Simulation summary

inverse spinel NiFe2O4 (Imma) by RPBE -> shear modulus of a randomly oriented polycrystal 59.9 GPa, orientation-averaged Young's modulus 160 GPa, polycrystalline Poisson's ratio ν 0.333; vs measured: NiFe2O4 (Fd-3m): shear modulus 73.4 GPa (polycrystal, 298 K), Young's modulus 180 GPa, Poisson's ratio 0.327 (polycrystal, 298 K)
perovskite EuTiO3 (Pm-3m) by revPBE+D3 -> shear modulus of a randomly oriented polycrystal 105 GPa, orientation-averaged Young's modulus 265 GPa, polycrystalline Poisson's ratio ν 0.256, elastic constant C11 344 GPa, elastic constant C12 98.9 GPa, elastic constant C13 98.9 GPa; vs measured: Young's modulus 280 GPa (from the resonant ultrasound elastic moduli of Li et al.), C11 307.2 GPa (cubic perovskite, single crystal, 288 K, resonant ultrasound spectroscopy), C12 107.1 GPa (at 288 K, by resonant ultrasound spectroscopy, on a single crystal)
fcc Al by rev-vdW-DF2 -> shear modulus of a randomly oriented polycrystal 28.0 GPa, orientation-averaged Young's modulus 74.9 GPa, polycrystalline Poisson's ratio ν 0.336, elastic constant C11 110 GPa, elastic constant C12 59.4 GPa, elastic constant C13 59.4 GPa; vs measured: shear modulus 26.1 GPa (293 K), Young's modulus 69 GPa (bulk), Poisson's ratio 0.345 (293 K, isotropic aggregate), C11 108 GPa (fcc, single crystal, 298 K), C12 60.7 GPa (fcc, 298 K)
β-FeB (Pnma) by vdW-DF3-opt2 -> shear modulus of a randomly oriented polycrystal 139 GPa, orientation-averaged Young's modulus 362 GPa, polycrystalline Poisson's ratio ν 0.299, elastic constant C11 384 GPa, elastic constant C12 262 GPa, elastic constant C13 198 GPa; vs measured: Young's modulus 350 GPa, Poisson's ratio 0.15